According to rev-vdW-DF2, orthorhombic SrInCl$_3$ in Cmcm, orthorhombic has a density of 3.35 g/cm³ and an energy above competing phases of 36 meV/atom.
At the DFT-r2SCAN level, the (115) surface of orthorhombic ordered TiGe$_{1.5}$Si$_{0.5}$ in Amm2, orthorhombic shows a surface energy of 1.37 J/m2.
According to G₀W₀@r²SCAN, tetragonal Sr$_2$GaTaO$_6$ in I4/m, tetragonal has a calculated excess of the least direct gap over the band gap by G0W0, before the exciton of 0.00 eV.
At the r²SCAN+rVV10 level, monoclinic Ba$_6$SnO$_2$ in C2/m, monoclinic shows a formation energy of -1.45 eV/atom.
At the r²SCAN+rVV10 level, chalcopyrite LiInTe$_2$ in I$\bar{4}$2d, tetragonal shows a largest coupling of a longitudinal thickness vibration of 0.1 %, a largest longitudinal piezoelectric strain coefficient of 2.4 pC/N, a largest longitudinal piezoelectric stress coefficient of 0.08 C/m², a largest transverse coefficient e31,f of a clamped film of 0.07 C/m², a largest longitudinal piezoelectric voltage coefficient of 29.4 mV m/N and a largest harvesting figure e31,f²/ε of 0.1 GPa.
According to PBEsol, with the gap widened to HSE06's, rhombohedral LuBiO$_3$ in R3c, rhombohedral has an electronic permittivity with the gap widened to HSE06's of 4.4 and a static permittivity with the gap widened to HSE06's of 15.8.
According to DFT-HSE06, orthorhombic MgSiO$_3$ in Pbcn, orthorhombic has a calculated band gap of 6.63 eV. In the lab, MgSiO3 (enstatite, Pbca) shows a band gap of 8.8 eV (300 K, normal-incidence specular reflectance).
According to DFT-r2SCAN, Pr4InGe3 in Pmm2 has a bulk modulus of 68 GPa.
According to DFT-r2SCAN, Sr3Al2O6 in R-3m has a density of 4.06 g/cm³, an energy above competing phases of 29 meV/atom and a cohesive energy of 5.87 eV/atom.
According to DFT-r2SCAN, hexagonal LuAuO$_2$ in P6$_3$/mmc, hexagonal has a lattice thermal conductivity along a at 300 K by the Boltzmann equation in r2SCAN of 10.46 W/(m K), a lattice thermal conductivity along b at 300 K by the Boltzmann equation in r2SCAN of 10.46 W/(m K), a lattice thermal conductivity along c at 300 K by the Boltzmann equation in r2SCAN of 9.07 W/(m K), a free path beyond which half of the heat is carried at 300 K by the Boltzmann equation in r2SCAN of 67.9 nm, a mean lattice thermal conductivity with one isotope of each element at 300 K by the Boltzmann equation in r2SCAN of 10.01 W/(m K) and a share of the heat-carrying phonons' scattering that is by four-phonon collisions at 300 K by the Boltzmann equation in r2SCAN of 14.4 %.
According to DFT-r2SCAN, the (301) surface of cubic Rh$_4$SnSb$_{12}$ in Im$\bar{3}$, cubic has a surface energy of 0.81 J/m2.
According to DFT-r2SCAN, VO$_2$(B) has a bulk modulus of 171 GPa. Measurements on VO2 (C2/m) find a bulk modulus of 129.1 GPa (nanostructure, X-ray diffraction in a diamond anvil cell).